First-principles data

compound	space group	system	functional	result	experimental value
potassium hexachloromanganate(IV)	No. 225	-	DFT-PBEsol	width W of the frontier d bands 0.38 eV; strongest hopping in the frontier d bands 0.044 eV; spread of the frontier d orbitals' levels 0.00 eV	-
lithium sulphide	No. 62	ion: Li, by: vacancy, directions: 1	a learned potential (on structures that it relaxed and DFT didn't)	migration barrier for Li by vacancies along the easiest path, by a learned potential 0.18 eV	-
Ta$_{4}$VAs$_{4}$P	No. 194	-	DFT (r2SCAN)	largest atomic moment 1.59 μB; magnetisation 0.00 T; size of the spin polarisation at Fermi level 0.0 %; lead of parallel spins over the best other order -157 meV per magnetic atom	-
LaMnSbO	No. 129	-	DFT-PBE	largest atomic moment 3.61 μB; magnetisation 0.00 T; lead of parallel spins over the best other order -357 meV per magnetic atom	ordered moment = 3.45 μB (for Mn, 1.5 K, neutron powder diffraction)
Ba3In2O5Cl2	I4/mmm	-	r2SCAN+rVV10	density 5.88 g/cm³; energy above competing phases -8 meV/atom; cohesive energy 5.00 eV/atom	-
ordered Hg$_{0.8}$Cd$_{0.2}$O	No. 5	-	DFT (r2SCAN)	electronic permittivity by r2SCAN 5.53	-
(ClO$_{2}$)SbF$_{6}$	No. 13	-	r2SCAN+rVV10	magnetic moment 0.00 μB per atom	-
Rb3AlC8Cl6	P1	-	r2SCAN+rVV10	energy above competing phases 24 meV/atom	-
Pa$_{2}$C$_{2}$Te	No. 164	-	DFT (r2SCAN)	density 9.95 g/cm³; energy above competing phases -125 meV/atom; cohesive energy 6.84 eV/atom	-
LiCeCuP$_{2}$	No. 156	-	DFT (r2SCAN)	formation energy -0.99 eV per atom	-
LiSrScF$_{6}$	No. 163	-	DFT (r2SCAN)	electronic permittivity by r2SCAN 2.12	-
SnS4	P-1	-	the RPA on formation and cohesion (on PBEsol's orbitals)	cohesive energy by the RPA 3.04 eV per atom	-
CuGaI$_{2}$	No. 140	-	r2SCAN+rVV10	volume 27.9 Å³ per atom	-
caesium bismuthide	No. 225	-	r2SCAN+rVV10	density 5.15 g/cm³; energy above competing phases -108 meV/atom; cohesive energy 1.76 eV/atom	density = 4.92 g/cm³ (β)
Y$_{3}$Tl	No. 221	-	DFT (r2SCAN)	largest atomic moment 0.43 μB; magnetisation 0.19 T; size of the spin polarisation at Fermi level 71 %; lead of parallel spins over the best other order 16 meV per magnetic atom	-
CsHgF	No. 62	-	DFT (r2SCAN)	magnetic moment 0.00 μB per atom	-